## ilmenite-type MgGeO3, substitutional Co on the Mg site (CoMg), 1-in-8 replacement
r2SCAN+rVV10 results
calculated largest Eg near the Fermi energy: 1.910 eV
calculated E_gap (HOMO-LUMO): 1.910 eV
experimental value: undoped MgGeO3 (Pbca): optical gap 5.68 eV (polycrystal, 295 K, diffuse reflectance)

## Hg2SnSiAs4 (I-4), Li substituting for Hg (site 2 of 2), 1 in 8
HSE06 results
calculated largest Eg near the Fermi energy: 0.337 eV
calculated E_gap (HOMO-LUMO): 0.000 eV